DFT results

crystal; symmetry; case; functional; remark; result; measured
ZrMn3Pd12 intermetallic; P4/mmm, tetragonal; -; GGA-PBEsol; -; mean atomic volume 14.7 Å3/atom; -
Ge4Sb2S7; R-3m; -3% uniaxial strain along [1-100], other dimensions held; HSE; -; calculated VBM–CBM gap 0.38 eV; -
rhombohedral Sb2Se3; R-3m; -; LDA; doubtful: it includes the strain energy of another functional's geometry; heat of formation -0.25 eV per atom; Sb2Se3 (Pnma): formation enthalpy -127.9 kJ/mol (powder, 298.15 K, direct-synthesis block calorimetry)
lithium uranium oxide (Li6UO6); R-3m, rhombohedral; ε_biax = +2% in the (0001) plane; r²SCAN; without LO-TO splitting; top zone-centre optical mode 706 1/cm; -
ReTe2Cl12; P-1, triclinic; +1.2% [001] uniaxial strain; r²SCAN+rVV10; -; mean atomic volume 26.9 Å3/atom; unstrained ReTe2Cl12 (R-3): volume 28.20 Å³/atom (diffraction)
BiOF; R-3m, rhombohedral; -; GGA-PBEsol; -; "calculated density 8.824 g/cm³; nearest-neighbor distance averaged over all atoms 2.325 Å; a-axis lattice constant 3.967 Å; unit-cell parameter c 20.21 Å; mean distance between the bismuth site and the 8 closest atoms 2.465 Å"; BiOF (zavaritskite, P4/nmm): density 9 g/cm³ (measured specific gravity)
cesium actinium selenide (CsAcSe2); P6_3/mmc, hexagonal; fixed CsAcTe2 cell; HSE; -; "calculated smallest direct gap 3.032 eV; G_VRH 9.01 GPa; polycrystalline Young's modulus (Hill) 21.54 GPa; elastic constant C11 36.52 GPa; elastic constant C12 6.70 GPa; elastic constant C13 -0.30 GPa"; -
Rb2MoOCl5; I4mm, tetragonal; ε_biax = -1% in the (110) plane; HSE; -; total magnetic moment per atom 0.11 μB/atom; -
C20H16Br4FeS8Se8; P-1, triclinic; (010)-plane biaxial strain: -2.4%, cell clamped out of plane; HSE06+D3(BJ); -; total magnetic moment per atom 0.09 μB/atom; -
chromium nickel boride (Cr2NiB2); Immm, orthorhombic; -; r²SCAN-L; doubtful: it includes the strain energy of another functional's geometry; heat of formation -0.31 eV per atom; -
scandium iron telluride (Sc5FeTe4); I4/m, tetragonal; at a pressure of 0.5 GPa; GGA-PBEsol; -; "N(E) within ~0.2 eV of EF 0.768 states/eV per atom; spin polarization ratio near the Fermi energy 8.79 %; largest local spin magnetic moment μ_spin 0.061 Bohr magnetons"; -
palmierite-type Sr3V2O8; -; ε_biax = +2% in the (10-10) plane; LDA; -; hole conductivity effective mass (directional harmonic mean) 1.984 m0; -
V2ZrPd4Ge2Si2; Immm; -; GGA-PBEsol; -; total magnetic moment per atom 0.24 μB/atom; -
Fe5SbAs3; Imm2, orthorhombic; strained +2.25% in shear between [001] and [100]; HSE; -; calculated VBM–CBM gap 0.00 eV; -
CrMn2Fe; Fm-3m; -; GGA-PBEsol; doubtful; mean atomic volume 10.8 Å3/atom; -
LaNa3Te3; R-3; -; PET-OMAD-S (machine-learned potential); -; mean atomic volume 34.8 Å3/atom; -
BaMnCO3F2; P63/m; spins ferromagnetic; LDA; -; calculated VBM–CBM gap 1.91 eV; -
rubidium potassium magnesium phosphide (Rb2K2MgP2); R-3m, rhombohedral; fixed Rb2K2CdP2 cell; r²SCAN; -; calculated VBM–CBM gap 0.79 eV; -
lanthanum palladium arsenide (La2PdAs2); P6_3/mmc, hexagonal; -; PET-OMAD-S (machine-learned potential); -; mean atomic volume 24.5 Å3/atom; -
yttrium copper sulfide (YCuS2); Pnma, orthorhombic; -; DD-r²SCANH; -; calculated smallest direct gap 3.046 eV; -
Ba4CoNi3Ga8 intermetallic; Cm, monoclinic; -; HSEsol; -; calculated VBM–CBM gap 0.00 eV; -
TaMo2Si2C5; P3m1, trigonal; -; PET-OMAD-S (machine-learned potential); without LO-TO splitting; top zone-centre optical mode 807 1/cm; -
In5AlAs4Sb2; Pmm2, orthorhombic; strained +3.6% in shear between [010] and [100]; GGA-PBEsol; -; "strain energy 1.928 meV atom⁻¹; τ_shear 0.597 GPa"; -
HfTiN2O; I4mm, tetragonal; -; LDA+U; doubtful; electron effective mass 0.34 m0; -
silver indium selenide (AgInSe2); Fdd2, orthorhombic; -; r²SCAN; -; "a-axis lattice constant 8.695 Å; lattice constant b 8.695 Å; unit-cell parameter c 11.88 Å; calculated density 5.630 g/cm³; nearest-neighbor distance averaged over all atoms 2.621 Å"; AgInSe2 (chalcopyrite, I-42d): density 5.8 g/cm³
TaP; I41md; -3% biaxial strain in the (100) plane; rMGGAC; -; "reflectivity at 589 nm 47.05 %; 589 nm refractive index 4.055; 589 nm extinction coefficient 2.253; 193 nm refractive index 2.524; 193 nm extinction coefficient 2.331"; -
lanthanum yttrium lutetium oxide (La3YLu2O9); P3m1, trigonal; ε_biax = -3% in the (10-10) plane; SevenNet-0 (machine-learned potential); -; "strain energy 5.310 meV atom⁻¹; mean biaxial stress (tension positive) -2.312 GPa"; -
strontium calcium gallium oxide (SrCa2Ga4O9); R32, rhombohedral; fixed SrCa2In4O9 cell; GW (G0W0 from PBE); -; calculated smallest direct gap 2.321 eV; -
bismuth sulfide (BiS2); C2/m, monoclinic; -; HSE; -; calculated smallest direct gap 2.027 eV; -
Ga4AlN2As3; R3m, rhombohedral; at a pressure of 10 GPa; r²SCAN; -; "reflectivity at 589 nm 24.90 %; 589 nm refractive index 2.986; 589 nm extinction coefficient 0.133; 193 nm refractive index 1.893; 193 nm extinction coefficient 2.786"; -
GeSb2SeTe3; Pm, monoclinic; ε_biax = -3% in the (001) plane; rev-vdW-DF2; -; "strain energy 12.93 meV atom⁻¹; mean biaxial stress (tension positive) -2.333 GPa"; -
zinc aluminum hafnium nitride (ZnAl2HfN4); I-42m, tetragonal; -; HSE; -; calculated VBM–CBM gap 3.75 eV; -